Calculated properties

PBEsol gives Cu2NiMn [I-4m2] a single-crystal elastic constant C12 of 145.1 GPa, a single-crystal elastic constant C13 of 142.3 GPa, a single-crystal elastic constant C33 of 235.8 GPa, a single-crystal elastic constant C44 of 110.5 GPa, a largest on-site spin moment of 3.362 μB and a νH of 0.305. PBEsol gives InFeMn2 [P4/mmm] a single-crystal elastic constant C12 of 49.59 GPa, a single-crystal elastic constant C13 of 106.0 GPa, a single-crystal elastic constant C33 of 138.3 GPa, a single-crystal elastic constant C44 of 133.0 GPa, a largest on-site spin moment of 2.594 μB and a νH of 0.269. PBEsol predicts that AlNiCoTi [F-43m] has a single-crystal elastic constant C12 of 166.6 GPa, a single-crystal elastic constant C44 of 112.9 GPa, a largest on-site spin moment of 0.122 μB, a νH of 0.334, a longitudinal sound velocity vl (polycrystalline) of 6.575 km/s and a polycrystalline transverse sound velocity of 3.280 km/s. PBEsol predicts that Ti2CoGe [F-43m] has a single-crystal elastic constant C12 of 129.7 GPa, a single-crystal elastic constant C44 of 60.21 GPa, a largest on-site spin moment of 1.436 μB, a νH of 0.349, a longitudinal sound velocity vl (polycrystalline) of 5.789 km/s and a polycrystalline transverse sound velocity of 2.789 km/s. PBEsol predicts that Ni3Eu [R-3m] has a single-crystal elastic constant C12 of 64.37 GPa, a single-crystal elastic constant C13 of 31.11 GPa, a single-crystal elastic constant C33 of 134.3 GPa, a single-crystal elastic constant C44 of 17.51 GPa, a largest on-site spin moment of 6.596 μB and a νH of 0.296. PBEsol gives GaZnCoCu [F-43m] a single-crystal elastic constant C12 of 156.7 GPa, a single-crystal elastic constant C44 of 106.1 GPa, a largest on-site spin moment of 0.330 μB and a νH of 0.382. rVV10 predicts that AgNi3 [Pm-3m] has a single-crystal elastic constant C12 of 132.1 GPa, a single-crystal elastic constant C44 of 92.39 GPa, a largest on-site spin moment of 0.532 μB, a νH of 0.319, a longitudinal sound velocity vl (polycrystalline) of 5.154 km/s and a polycrystalline transverse sound velocity of 2.660 km/s. optPBE-vdW gives CuCo2Hf [P4/mmm] a single-crystal elastic constant C12 of 122.2 GPa, a single-crystal elastic constant C13 of 140.0 GPa, a single-crystal elastic constant C33 of 240.9 GPa, a single-crystal elastic constant C44 of 107.3 GPa, a largest on-site spin moment of 0.421 μB and a νH of 0.295. PBEsol gives PdPtMn2 [P4/mmm] (remark: not the ground state) a single-crystal elastic constant C12 of 95.20 GPa, a single-crystal elastic constant C13 of 158.3 GPa, a single-crystal elastic constant C33 of 214.9 GPa, a single-crystal elastic constant C44 of 105.4 GPa, a largest on-site spin moment of 3.871 μB and a νH of 0.328. In the lab, it shows an ordered moment of 4.093 μB (L1_0 (CuAu-I type), Pt/Pd disordered, for Mn, 296 K, neutron powder diffraction). r²SCAN gives IrMnTe [F-43m] a single-crystal elastic constant C12 of 109.6 GPa, a single-crystal elastic constant C44 of 33.91 GPa, a largest on-site spin moment of 4.063 μB, a νH of 0.386, a longitudinal sound velocity vl (polycrystalline) of 4.005 km/s and a polycrystalline transverse sound velocity of 1.724 km/s. PBEsol gives TiFeNiAl [F-43m] a single-crystal elastic constant C12 of 165.7 GPa, a single-crystal elastic constant C44 of 116.8 GPa, a largest on-site spin moment of 0.180 μB, a νH of 0.334, a longitudinal sound velocity vl (polycrystalline) of 6.575 km/s and a polycrystalline transverse sound velocity of 3.286 km/s. PBEsol gives CuCoSr2 [R3m] a single-crystal elastic constant C12 of 24.27 GPa, a single-crystal elastic constant C13 of 8.74 GPa, a single-crystal elastic constant C33 of 34.68 GPa, a single-crystal elastic constant C44 of 4.79 GPa, a largest on-site spin moment of 0.362 μB and a νH of 0.302. BEEF-vdW gives CoFeWSi [F-43m] a single-crystal elastic constant C12 of 214.2 GPa, a single-crystal elastic constant C44 of 110.9 GPa, a largest on-site spin moment of 1.359 μB, a νH of 0.358, a longitudinal sound velocity vl (polycrystalline) of 5.604 km/s and a polycrystalline transverse sound velocity of 2.637 km/s.